Simulation summary

GaAs (gallium arsenide); PET-OMat, harmonic, on a structure that the potential relaxed and DFT didn't (remark: without LO-TO splitting); highest zone-center phonon: 252 cm-1 [observed: highest zone-centre phonon = 269 cm⁻¹ (far-infrared ellipsometry)]
inverse spinel nickel ferrite (#74); PBE+U (remark: without LO-TO splitting); highest zone-center phonon: 654 cm-1 [observed: NiFe2O4 (spinel, Fd-3m): highest zone-centre phonon = 700 cm⁻¹ (powder, Raman)]
LiF (lithium fluoride); PET-OMat, harmonic, on a structure that the potential relaxed and DFT didn't (remark: without LO-TO splitting); highest zone-center phonon: 255 cm-1 [observed: highest zone-centre phonon = 305.2 cm⁻¹]
rock-salt SrS (Fm-3m); r2SCAN+D4 (remark: without LO-TO splitting); highest zone-center phonon: 188 cm-1 [observed: zone-centre TO phonon = 185 cm⁻¹]